First-principles data

Crystal; Symmetry; Case; experimental value; Theory; Remark; Result
WC-type hafnium(III) nitride; -; -; HfN (Fm-3m): volume 11.53 Å³/atom (diffraction); SevenNet-0 (machine-learned potential); -; mean atomic volume 12.0 Å³/atom
Ca4Cl5F3; P-43m; -; -; PET-MAD-S 1.6 (machine-learned potential); -; frequency of the highest optical mode at Γ in the computed cell 291.8 cm-1
BaTi2As2O; P4/mmm; V_As (q = 0), pure-element reservoirs, 24-atom supercell; -; DFT (PBE); -; defect formation energy 2.55 eV
MgZnAl4O8; F-43m; Zn_Al (q = 0), pure-element reservoirs, 28-atom supercell; -; MACE-MPA-0 (machine-learned potential); -; defect formation energy 5.62 eV
NaBiSe2 (11-20) surface; R3m; thickness t = 9.8 Å; -; DFT (PBE); -; E_vac − E_CBM 3.81 eV
Ba2ZrSnO6; P4/mmm; Cu_i (q = 0), 30-atom host supercell; -; DFT (PBEsol); -; displacement d_max of the most displaced host atom 0.454 angstrom
Nb2W3C2N3; P-6m2; B_C, on 1 of 8 sublattice sites; -; r2SCAN+rVV10; -; D(E) averaged from about 0.4 eV below to about 0.4 eV above E_F 0.259 states/eV per atom
strontium hydride bromide; P4/nmm; -; -; HSE06@PBE; -; calculated direct gap E_g,dir 4.905 eV
ordered InP0.5As0.5 (11-20) surface; R-3m; thickness t = 9.8 Å; -; DFT (PBE); -; electron work function 4.51 eV
WC-type niobium(III) nitride (11-20) surface; P-6m2; thickness t = 8.8 Å; -; r2SCAN+SOC; -; D(E) averaged from about 0.2 eV below to about 0.2 eV above E_F 0.537 states/eV per atom
SrBi2O6 (11-20) surface; P-31m; thickness t = 11.1 Å; -; DFT (r2SCAN); -; ionization potential (IP) 7.25 eV
sulvanite-type copper niobium selenide; -; Mo_Nb, on 1 of 4 sublattice sites; undoped Cu3NbSe4 (P-43m): band gap 2.14 eV (powder, optical absorption); DFT (PBEsol); -; "calculated maximum bandgap in the neighbourhood of the Fermi energy 0.966 eV; calculated E_gap (HOMO-LUMO) 0.000 eV"
L10 NiFe; P4/mmm; (110) surface, 10.7 Å film; -; DFT (PBE); -; surface energy σ 2.39 J m⁻²
NaPd3; I4/mmm; Au_Pd (site 1 of 2), on 1 of 24 sublattice sites; -; DFT (PBE); doubtful; D(E) averaged from about 0.4 eV below to about 0.4 eV above E_F 0.867 states/eV per atom
NaCrSe2; R-3m; Ca substituting for Na, 1 in 7; -; DFT (r2SCAN); -; "total spin magnetic moment of the cell 22 Bohr magnetons; maximum atom-resolved spin moment 3.298 Bohr magnetons"
hexagonal yttrium sesquioxide; P-3m1; N_O (6-fold site), 5.56% N substitution; -; vdW-DF-C09; -; "total spin magnetic moment of the cell 1 Bohr magnetons; maximum atom-resolved spin moment 0.775 Bohr magnetons"
magnesium metasilicate (100) surface; C2/m; thickness t = 5.2 Å; -; DFT-LDA; doubtful: it includes the strain energy of another functional's geometry; surface energy σ 1.60 J m⁻²
α′-FeCo (110) surface; -; thickness t = 5.9 Å; -; DFT (PBEsol); -; surface energy σ 2.69 J m⁻²
LiOH; P4/nmm; sheet, 1 layer; -; DFT-LDA; -; E_form -1.75 eV/atom
Si2CGe (11-20) surface; P3m1; thickness t = 5.2 Å; -; DFT-LDA; -; D(E) averaged from about 0.2 eV below to about 0.2 eV above E_F 0.506 states/eV per atom
In3PAsSb; Imm2; (100) surface, 6.5 Å film; -; DFT (PBEsol); -; ionization potential (IP) 4.69 eV
ordered HfSe0.75S1.25; Cm; 2D form, 1-layer; -; DFT-LDA; -; E_vac − E_CBM 5.38 eV
CaIn; I4/mmm; -; -; DFT (PBEsol); -; mean atomic volume 27.3 Å³/atom
Heusler FeCo2In; Fm-3m; (110) surface, 4.2 Å film; -; PET-OMat-S (machine-learned potential); -; surface energy σ 1.38 J m⁻²